DFT results

GeSiN2O (Cc, No. 9), neutral N self-interstitial (N_{i}), 30-site supercell by r2SCAN -> total magnetic moment per cell 1 μB, maximum local spin moment 0.462 μB
Fe4CoNi3 (Cmmm, No. 65) by PBEsol -> length of lattice vector a 4.971 Å, b-axis lattice constant 6.962 Å, lattice constant c 4.973 Å
In2SbBi (11-20) (R3m, No. 160), d_slab = 9.5 Å by PBE -> CBM depth below vacuum 3.9 eV
Sn3CGe2 (P3m1), (11-20) surface, 4.1 Å film by r2SCAN -> calculated direct band gap 0.827 eV
Fe3Co4In (Pmmm, No. 47) by PBE -> N(E) within ~0.4 eV of EF 0.608 states/eV per atom, degree of spin polarisation around EF -38.77 %, maximum local spin moment 2.808 μB
B19 MoIr (Pmma) by PBE -> mean atomic volume 15 Å3/atom [experimental value: volume = 14.64 Å³/atom (diffraction)]
Na3W5 (R32) by r2SCAN (remark: doubtful: it includes the strain energy of another functional's geometry) -> formation energy from the elements 1.4 eV atom⁻¹
Pd4Au3Ag2In3 (Imm2) by r2SCAN -> N(E) within ~0.4 eV of EF 0.323 states/eV per atom
V2InC (P63/mmc), under +1.5% of biaxial strain in the (0001) plane (on the ordered crystal's own axes) by PBEsol -> length of lattice vector a 3.029 Å, lattice constant c 13.32 Å
CoCu (11-20) (R-3m, No. 166), d_slab = 6.2 Å by PBEsol -> mean nearest-neighbor separation 2.378 Å, slab thickness between the outermost nuclei 4.924 Å, closest atom–atom distance 2.289 Å
InB2N3 (R-3c, No. 167), 2D sheet, 1L by HSE06@PBE -> ionization potential (IP) 6.1 eV
TaWS2Se2 (P-6m2, No. 187), Se-site Bi (Bi_{Se}), site fraction 1/8 by PBE+D3(BJ) (remark: doubtful) -> N(E) within ~0.4 eV of EF 0.468 states/eV per atom
S (Pm-3m, No. 221) by r2SCAN -> mean atomic volume 17 Å3/atom [experimental value: S (Fddd): volume = 26.15 Å³/atom (293 K, diffraction)]
HfSnSe4 (P2/m), sheet, 2 layers by LDA -> N(E) within ~0.2 eV of EF 0.277 states/eV per atom
SnGeSi4O12 (C2, No. 5) by PBE -> electron effective mass 0.50 m0
SiGe3C2O2S2 (P1, No. 1) by LDA (remark: doubtful) -> reciprocal of the direction-averaged inverse hole effective mass 1.860 m0
SnGeSeTe (11-20) (R3m, No. 160), d_slab = 8.5 Å by HSE06@PBE -> calculated direct band gap 1.248 eV
Ba8Bi2AsP (Amm2, No. 38) by r²SCAN+D3(BJ) (remark: doubtful: it includes the strain energy of another functional's geometry) -> formation energy from the elements -0.9 eV atom⁻¹
2H-MoTe2, neutral vacant Mo site (Va_{Mo}), in the molybdenum-rich limit, using a cell of 24 atoms by LDA (remark: doubtful: it includes the strain energy of another functional's geometry) -> defect formation enthalpy ΔHf 3.1 eV
TiSi, film, in (010) orientation,, ~12 Å thick, outermost Ti replaced by V by PBEsol -> N(E) within ~0.2 eV of EF 0.810 states/eV per atom
TiNbN2 (11-20) (P3m1, No. 156), d_slab = 6.4 Å by PBE -> WF 3.4 eV
SnSi5 (11-20) (P3m1, No. 156), film thickness: 8.0 Å, termination: H by r2SCAN -> excess energy per unit surface area vs. the bulk and free H2 molecules 0.070 J/m²
In3Al2As2Sb3 (Cm, No. 8), neutral Sb-on-In antisite (Sb_{In}) (next to 1 As and 3 Sb), 30-site supercell by PBE -> mean radial displacement of the defect's first coordination shell (positive outward) 0.128 Å, largest displacement of a host atom 0.309 Å
KAlTe2 (101) (I4/mcm, No. 140), d_slab = 8.0 Å by HSE06@PBE -> ionization potential (IP) 5.2 eV